r2SCAN+U gives Ti<sub>2</sub>CoBa<sub>2</sub>O<sub>7</sub> (space group C2/c, #15) a formation energy of -2.89 eV per atom.

DFT-PBE predicts that double perovskite DyBa<sub>2</sub>SbO<sub>6</sub> has an average volume per atom of 15.4 Å³/atom. When DyBa2SbO6 (Fm-3m) is measured, the volume is 14.98 Å³/atom (diffraction).